Computed values

tetragonal Ba₂GeO₄ in I4/mmm, tetragonal (uniaxial [001] strain of -1%) was studied in r2SCAN, where its computed band gap equals 3.17 eV.
Within HSE06, triclinic Mg₂Hg₄Se₃S₃ in P1, triclinic is found to have a computed band gap of 1.15 eV.
Within AM05, tetragonal LaZr₂Zn in P4/mmm, tetragonal is found to have a computed band gap of 0.00 eV.
Experimentally, Mg2Si (Fm-3m) has a band gap of 0.77 eV (cubic). Within r2SCAN0, cubic Mg₂Si is found to have a computed band gap of 1.35 eV.
tetragonal LaRuIrB₂ in I4̄m2, tetragonal was studied in HSE12s, where its computed band gap equals 0.00 eV.
Experimentally, BiNbO4 (phase not stated) has a band gap of 2.6 eV. tetragonal BiNbO₄ in I4₁/amd, tetragonal was studied in HSE06, where its computed band gap equals 3.94 eV.
Within TASK, tetragonal Rb₄GaBr₅ in I4, tetragonal (same cell size and shape as K₄GaBr₅) is found to have a computed band gap of 4.87 eV.
trigonal LaYCu₂Si₂ in P3̄m1, trigonal was studied in HSE06, where its computed band gap equals 0.00 eV.
tetragonal Rb₂MnI₄ in I4/mmm, tetragonal (-2.25% (001) biaxial strain, out-of-plane dimension fixed) was studied in HSE06, where its computed band gap equals 3.63 eV.
Within PBEsol, rhombohedral Sc₂In₂Y₃N₇ in R3m, rhombohedral is found to have a computed band gap of 0.86 eV.
monoclinic Sn₃Ge₃Se₂Te₄ in Cm, monoclinic (under 1.5 GPa pressure) was studied in rev-vdW-DF2, where its computed band gap equals 0.30 eV.
hexagonal ordered RbAgSe₀.₅Te₀.₅ in P6̄m2, hexagonal was studied in AM05, where its computed band gap equals 0.00 eV.
Within r2SCAN, trigonal In₃Ga₂AlN₆ in P3m1, trigonal is found to have a computed band gap of 0.57 eV.
In experiments on SiC (6H, P63mc), the band gap is 3.05 eV (298 K). Within GW (G₀W₀@r2SCAN), 27R-SiC is found to have a computed band gap of 2.86 eV.
orthorhombic Hf₂Mo in Cmcm, orthorhombic (uniaxial [010] strain of +2%) was studied in HSE12, where its computed band gap equals 0.00 eV.
monoclinic LaY₃Pd₄O₁₀ in Pm, monoclinic (+2.4% equibiaxial strain in (001)) was studied in PBE0, where its computed band gap equals 3.49 eV.
SrMg2As2 in C2/m was studied in r2SCAN, where its computed band gap equals 1.71 eV.
Within WC, tetragonal CsNaHgS₂ in I4̄m2, tetragonal is found to have a computed band gap of 0.90 eV.
In the lab, In2S3 (I41/amd) shows a band gap of 2.12 eV (powder, optical characterisation). Within GLLB-SC, orthorhombic In₂S₃ in Pbcn, orthorhombic is found to have a computed band gap of 1.50 eV.
triclinic KHS in P1, triclinic was studied in HISS, where its computed band gap equals 3.00 eV.
cubic NiIn₂ in Fm3̄m, cubic (-1% equibiaxial strain in (001)) was studied in HSE06, where its computed band gap equals 0.00 eV.
monoclinic Hg₆S₃SeTe₂ in C2/m, monoclinic was studied in HSE06, where its computed band gap equals 0.00 eV.
Within PBEsol0, tetragonal BaO2 in I4/mmm is found to have a computed band gap of 4.44 eV.
Within optB88-vdW, orthorhombic YInS₃ in Pnma, orthorhombic is found to have a computed band gap of 1.65 eV.